DFT results

Crystal & Space group & System & Theory & Remark & Result & measured \\
\hline
TiW$_{2}$ (11$\bar{2}$0) surface & P$\bar{3}$m1 & thickness t = 4.4 Å & GGA-PBE & - & electron work function 4.57 eV & - \\
pyrite-type ruthenium ditelluride (001) surface & - & thickness t = 9.7 Å & PET-OMAD-S (machine-learned potential) & - & surface formation energy 0.97 J/m^2 & - \\
orthorhombic Nb2WCN2 & Amm2, orthorhombic & - & GGA-PBEsol & without LO-TO splitting & highest-frequency Γ mode without LO–TO splitting 636 cm⁻¹ & - \\
Ba$_{2}$Pb$_{2}$ZrNb$_{3}$O$_{12}$ & I4mm & - & GGA-PBEsol & - & computed VBM–CBM gap 0.00 eV & - \\
Nb$_{2}$CN (100) surface & C2/m & thickness t = 20.0 Å & GGA-PBE & - & average nearest-neighbor distance ⟨d$_{NN}$⟩ 2.170 Å; distance between the top and bottom atomic planes of the slab 18.08 Å; minimum distance between any two atoms 2.034 Å & - \\
ordered In$_{0.6}$Al$_{0.4}$As$_{0.4}$Sb$_{0.6}$ (100) surface & Imm2 & thickness t = 8.9 Å & PBE+D3(BJ) & - & computed VBM–CBM gap 0.74 eV & - \\
ordered PbS$_{0.5}$Se$_{0.25}$Te$_{0.25}$ & R3m & - & GGA-PBE & - & lowest q = 0 optical phonon frequency ν$_{opt}$ (minus sign if imaginary) 16.31 cm⁻¹ & - \\
ZrGe$_{3}$Si$_{2}$N$_{8}$ & Imm2 & Ga substituting for Ge (6-fold site), substitution level 1/6 & LDA & doubtful: it includes the strain energy of another functional's geometry & ΔE$_{sub}$ 1.11 eV & - \\
AgInSn & Amm2 & - & GGA-PBE & - & mean carrier speed at the Fermi energy 11.23 10⁵ m/s & - \\
BaMn2As2 & I4/mmm & - & r2SCAN+rVV10 & - & maximum site-projected spin moment 3.632 μB & ordered moment = 3.9 μB (ThCr2Si2 type, for Mn) \\
aluminum sulfide (Al$_{2}$S$_{3}$) & R$\bar{3}$c & (10$\bar{1}$0) slab, thickness t = 7.0 Å & GGA-PBEsol & - & average nearest-neighbor distance ⟨d$_{NN}$⟩ 2.257 Å; distance between the top and bottom atomic planes of the slab 5.949 Å; minimum distance between any two atoms 2.187 Å & - \\
face-centered cubic titanium (001) surface & - & thickness t = 18.3 Å & GGA-PBE & doubtful: it includes the strain energy of another functional's geometry & surface formation energy 1.59 J/m^2 & Ti (phase not stated): mean surface energy = 1.69 J/m² (at melting point) \\
ordered TiSi$_{0.5}$Ge$_{0.5}$ (11$\bar{2}$0) surface & P$\bar{6}$m2 & thickness t = 3.5 Å & LDA & doubtful: it includes the strain energy of another functional's geometry & surface formation energy 1.74 J/m^2 & - \\
ordered Hf$_{0.5}$Zr$_{0.5}$TaNbVC$_{4}$ & R3m & - & SevenNet-0 (machine-learned potential) & - & heat of formation -0.63 eV/atom & - \\
zinc-blende indium nitride & - & - & HSE & - & computed VBM–CBM gap 0.48 eV & band gap = 0.61 eV (zincblende, direct) \\
Ta$_{2}$WC$_{3}$ & P2$_{1}$/m & neutral W on the Ta site (site 2 of 2), cell size N$_{atoms}$ = 24 & PW91 & - & DOS near E$_{F}$ (about ±0.4 eV) 0.400 states/eV per atom & - \\